KPrTe₂ (space group R3̄m, #166); GGA-PBEsol; atomic volume: 36 Å^3/atom [experiment: volume = 37.21 Å³/atom (diffraction)]
CdHg₂Zn₂Te₅ (space group R3m, #160); GGA-PBEsol; atomic volume: 32 Å^3/atom
Ca₂Pd₆Sb₃ (space group P6̄2m, #189); GGA-PBEsol; atomic volume: 20 Å^3/atom
CrRu₃ (space group P6₃/mmc, #194); r2SCAN+rVV10; atomic volume: 13 Å^3/atom
BaSrAgSb (space group F4̄3m, #216); vdW-DF2; atomic volume: 37 Å^3/atom
GeBi₂S₂Te₂ (space group R3m, #160); optB88-vdW; atomic volume: 30 Å^3/atom
IrCo₂AgAl₄ (space group R3̄m, #166); SevenNet-l3i5 (machine-learned potential); atomic volume: 13 Å^3/atom
BaCaMn₂O₅ (space group P4/mmm, #123); PET-OMat-S (machine-learned potential) (remark: not the ground state); atomic volume: 13 Å^3/atom
Ti₂Pt₆CuAg₃ (space group Cm, #8); PET-OMAD-S (machine-learned potential); atomic volume: 15 Å^3/atom
BaCaTe₄ (space group P4/nbm, #125); MS0; atomic volume: 36 Å^3/atom
LaHCl2 (space group R3m); r2SCAN+D3(BJ); atomic volume: 23 Å^3/atom
HfZr2S6 (space group P-31m); rev-vdW-DF2; atomic volume: 22 Å^3/atom
CdZnO2 (space group P1); MACE-MPA-0 (machine-learned potential); atomic volume: 14 Å^3/atom
Pb₂HgO₂Cl₂ (space group C2/m, #12); GGA-PBEsol; atomic volume: 22 Å^3/atom
Fe₅Al₆ (space group Immm, #71); PET-OMat-S (machine-learned potential); atomic volume: 13 Å^3/atom
TiW₄ (space group I4/m, #87); GGA-PBEsol; atomic volume: 16 Å^3/atom